V3CrAl2C2 (P3m1)
functional: PET-OMat-S (machine-learned potential)
bulk modulus B: 164 GPa

tetragonal BaCaMnCoO<sub>5</sub> (I4/mmm, no. 139), uniaxial strain ε = +2% along [001]
functional: DFT (r2SCAN)
magnetization M: 0.8 Bohr magnetons per atom

orthorhombic Mg<sub>3</sub>HgS<sub>3</sub>Se (Amm2, no. 38), in the unit cell of Cd<sub>3</sub>HgS<sub>3</sub>Se
functional: DFT-PBEsol
effective mass of electrons: 0.17 m₀

monoclinic PbCd<sub>2</sub>SSe<sub>2</sub> (Cm, no. 8)
functional: hybrid DFT (HSE06)
V/N: 31 Å³ per atom

cubic Y<sub>2</sub>MnS<sub>4</sub> (Fd-3m, no. 227)
functional: DFT-PBEsol
bulk modulus B: 69 GPa

rhombohedral Mg<sub>2</sub>Hg<sub>2</sub>SSe<sub>3</sub> (R3m, no. 160), uniaxial strain ε = -1.5% along [1-100]
functional: DFT-PBEsol
calculated electronic band gap: 0.0 eV

cubic K<sub>2</sub>LiGaF<sub>6</sub> (Fm-3m, no. 225)
functional: DFT (LDA)
calculated minimum direct band gap: 6.196 eV

tetragonal ZrPd<sub>5</sub>Zn (P4/mmm, no. 123)
functional: DFT-PBEsol
remark: without LO-TO splitting
top zone-centre optical mode: 248 1/cm

W5Te8 (C2/m), on the lattice of Cr5Te8
functional: LAK
electronic density of states near the Fermi level (within about 0.4 eV): 0.552 states/eV per atom

La2NiPtO6 (P21/c), spins ferromagnetic
functional: hybrid DFT (HSE06)
magnetization M: 0.2 Bohr magnetons per atom

monoclinic Sc<sub>2</sub>Au<sub>2</sub>Zn<sub>3</sub> (C2/m, no. 12)
functional: DFT-PBEsol
enthalpy of formation: -0.5 eV atom⁻¹

triclinic C<sub>10</sub>H<sub>8</sub>Cl<sub>2</sub>F<sub>2</sub>N<sub>2</sub>Pt (P-1, no. 2), pressure: 1 GPa
functional: HSE06+D3(BJ)
V/N: 11 Å³ per atom
measured: C10H8Cl2F2N2Pt (P-1) at ambient pressure: volume 11.95 Å³/atom (150 K, diffraction)

tetragonal BaCdPt (P4/nmm, no. 129)
functional: DFT-PBEsol
remark: doubtful
⟨d<sub>NN</sub>⟩: 2.990 Å
unit-cell parameter c: 7.956 Å
mean bond length between the Cd site and its 4 nearest neighbours: 2.845 Å

monoclinic V<sub>2</sub>GaCl<sub>6</sub> (C2/m, no. 12)
functional: N12
calculated electronic band gap: 0.2 eV

tetragonal BeCd<sub>3</sub>S<sub>4</sub> (I-42m, no. 121), uniaxial strain ε = -1% along [110]
functional: hybrid DFT (HSE06)
cell length a: 5.607 Å
unit-cell parameter c: 11.21 Å
ρ: 4.472 g/cc
⟨d<sub>NN</sub>⟩: 2.283 Å
smallest first-neighbour distance of sulfur: 2.127 Å
maximum first-shell bond length around sulfur: 2.133 Å

orthorhombic Mg<sub>2</sub>Pb<sub>3</sub>S<sub>3</sub>Se<sub>2</sub> (Imm2, no. 44), pressure: 4 GPa
functional: hybrid DFT (HSE06)
calculated electronic band gap: 0.9 eV

orthorhombic YZnGa (Imm2, no. 44), uniaxial strain ε = -1% along [001]
functional: DFT (r2SCAN)
electronic density of states near the Fermi level (within about 0.2 eV): 0.569 states/eV per atom

trigonal Fe<sub>2</sub>Ni (P-3m1, no. 164), biaxially strained by -3% in the (11-20) plane
functional: DFT (r2SCAN)
magnetization M: 2.0 Bohr magnetons per atom

FeTi2Te4 (C2/m)
functional: PBEsol+DMFT
largest long-lived d-shell local moment in the paramagnetic state: 1.385 Bohr magnetons
maximum equal-time d-shell moment: 2.067 Bohr magnetons
m*/m<sub>band</sub>: 2.061

monoclinic Na<sub>2</sub>Li<sub>2</sub>MgZnTe<sub>4</sub> (Cm, no. 8)
functional: MVS
calculated minimum direct band gap: 2.393 eV

rhombohedral YZrTiNi<sub>9</sub> (R3m, no. 160), biaxially strained by +1% in the (0001) plane
functional: DFT-PBEsol
electronic density of states near the Fermi level (within about 0.4 eV): 1.087 states/eV per atom
E<sub>strain</sub>: 2.780 meV per atom
average in-plane stress (tensile positive): 3.320 GPa

orthorhombic GaAlPAs (Pmm2, no. 25), biaxially strained by -2% in the (001) plane
functional: GW (G₀W₀@r²SCAN)
calculated electronic band gap: 1.8 eV

tetragonal Cs<sub>2</sub>MgSnS<sub>4</sub> (I-42m, no. 121)
functional: DFT-PBEsol
V/N: 29 Å³ per atom

kesterite Ag<sub>2</sub>ZnSiS<sub>4</sub>
functional: hybrid DFT (HSE06)
V/N: 21 Å³ per atom